First-principles data

Compound  Symmetry  System  lab value  Method  Remark  Calculated smallest direct gap [eV]
In2TeSe  Cm, #8  -  -  LDA  doubtful: the gap is so narrow that the bands may be crossed or inverted  0.119
α-GeTe  -  (11-20)-oriented surface, t_film = 6.2 Å  -  HSE06@PBE  -  0.972
orthorhombic BaH2  -  (010)-oriented surface, t_film = 10.3 Å  -  GGA-PBEsol  -  2.685
Al5P4As  R3m  (11-20) surface, 7.8 Å film  -  r²SCAN  -  1.789
4H-Ge  P63/mmc, #194  (0001)-oriented surface, 13.2 Å thick hydrogen-passivated film  -  r²SCAN  -  0.533
Ga2PSb  P3m1  (11-20) surface, 8.3 Å film  -  GGA-PBE  -  1.204
NiAs-type MgTe  P63/mmc  (10-10) surface, 18.1 Å film  bulk MgTe (F-43m): band gap = 3.5 eV (quoted in the Experimental column of Table 1)  PBE+D4  -  1.411
chalcopyrite AgAlSe2  I-42d  (110) surface, 10.4 Å film  bulk AgAlSe2 (I-42d): band gap = 2.55 eV  HSE06@PBE  -  2.700
SnGeO4  I41/a  (001) surface, 8.0 Å film  -  HSE06@PBE  -  3.056
wurtzite CdTe  P63mc, #186  (10-10)-oriented surface, t_film = 16.2 Å  CdTe (P63mc): band gap = 1.47 eV (film, UV-Vis absorption)  HSE06@PBE  -  1.702
3R-WS2  R3m  sheet, 1 layer  bulk WS2 (3R, R3m): smallest direct gap = 2.06 eV (77 K, A exciton transition energy, exciton binding not added)  rSCAN  -  2.032
SnSi2CGe2  P3m1, #156  -  -  HSE  -  0.157